Simulation summary

Calculations on BaSi in Cmcm (at a pressure of 0.5 GPa) with PBEsol yield an atomic volume of 29.9 Å3/atom. When BaSi (Cmcm) at ambient pressure is measured, the volume is 30.97 Å³/atom (diffraction).